Simulation summary

SG4 predicts that tetragonal Ti2Pt2NiCuAl2 [P-4m2] has a volume of 13.9 Å³ per atom.
DFT-PBEsol predicts that triclinic Na2CdZn3AlGaSe8 [P1] has a transverse speed of sound in a polycrystal of 1.830 km/s and an elastic Debye temperature of 209.2 K.
BLYP gives tetragonal KTiF2Br2 [P4/mmm] a density of states within about 0.4 eV of the Fermi level of 0.429 states/eV per atom, a spin polarisation near the Fermi level of 96.14 % and a largest spin moment on one atom of 0.907 μB.
DFT (r2SCAN) gives ScZr2PdCu2Al3 [Amm2] a density of states within about 0.2 eV of the Fermi level of 0.614 states/eV per atom.
In experiments on MgVO3 (Cmmm), the volume is 13.88 Å³/atom (diffraction). r2SCAN+D3(BJ)-ATM gives MgVO3 [Cmcm] a volume of 13.8 Å³ per atom.
HSE12s+SOC gives Pb3SnTe4 [Cmmm] (remark: doubtful: the gap is so narrow that the bands may be crossed or inverted) a theoretical smallest direct gap of 0.116 eV.
DFT-PBEsol predicts that tetragonal CaMgPt2Al [I-4m2] has a density of states within about 0.2 eV of the Fermi level of 0.392 states/eV per atom, a shear modulus (Hill average) of 27.50 GPa, a Young's modulus (Hill average) of 75.37 GPa, an elastic constant C11 of 112.8 GPa, an elastic constant C12 of 76.37 GPa and an elastic constant C13 of 88.13 GPa.
r2SCAN+rVV10 predicts that rhombohedral MgZn4S5 [R3m] has an energy of formation of -1.15 eV per atom.
DFT (r2SCAN) predicts that monoclinic MgCu2In2S5 [Cm] (+3% biaxial strain parallel to (010)) has a lowest optical phonon at the zone centre (negative if imaginary) of 49.92 cm⁻¹.
DFT (r2SCAN) gives monoclinic Pb6S5 [C2/m] (+1% biaxial strain parallel to (001)) a volume of 28.0 Å³ per atom.
LC-ωPBE predicts that tetragonal SiS2 [I-42d] has a theoretical smallest direct gap of 9.265 eV.
In the lab, GaSe (P63/mmc) at ambient pressure shows a volume of 24.13 Å³/atom (diffraction). r2SCAN+D3(BJ) predicts that beta-GaSe (under 1 GPa) has a volume of 23.8 Å³ per atom.
DFT (LDA) gives CuAg [Pmmn] a density of states within about 0.2 eV of the Fermi level of 0.283 states/eV per atom and a mean Fermi velocity of 10.04 10⁵ m/s.
DFT (r2SCAN) predicts that tetragonal Mg2ZrAu4Ge [P4/mmm] has a density of states within about 0.2 eV of the Fermi level of 0.368 states/eV per atom.
hybrid DFT (HSE06) predicts that monoclinic AlInGaBSb2As2 [Pm] (remark: doubtful: the gap is so narrow that the bands may be inverted) has a mean electron mass of 0.16 electron masses.
hybrid DFT (HSE06) gives tetragonal SrMgTaPt2 [I-4m2] a theoretical band gap of 0.00 eV.
DD-RSH-CAM gives monoclinic ScBiSb2Se2Te4 [Pm] a theoretical smallest direct gap of 1.091 eV.
DFT-PBEsol predicts that orthorhombic Cu2SiSe3 [Imm2] has a volume of 20.3 Å³ per atom.
B3PW91 gives monoclinic Cu2Al2SeS3 [C2] a theoretical smallest direct gap of 3.167 eV.
DFT-PBEsol predicts that trigonal CoNi2In2 [P3m1] has a lowest optical phonon at the zone centre (negative if imaginary) of 113.7 cm⁻¹.
DFT (LDA) predicts that monoclinic In2Al2N3As [Pm] (remark: doubtful: it includes the strain energy of another functional's geometry) has an energy of formation of -0.41 eV per atom.
CAM-B3LYP gives K3In2Br5 [I4/mmm] (+1.12% shear strain between [110] and [001]) (remark: without LO-TO splitting) a top optical phonon of 135 cm⁻¹.
hybrid DFT (HSE06) predicts that triclinic Cs3RbPd2TeSe3 [P1] has a theoretical band gap of 1.71 eV.
DFT (LDA) gives PdIn2 [Fm-3m] a volume of 20.6 Å³ per atom.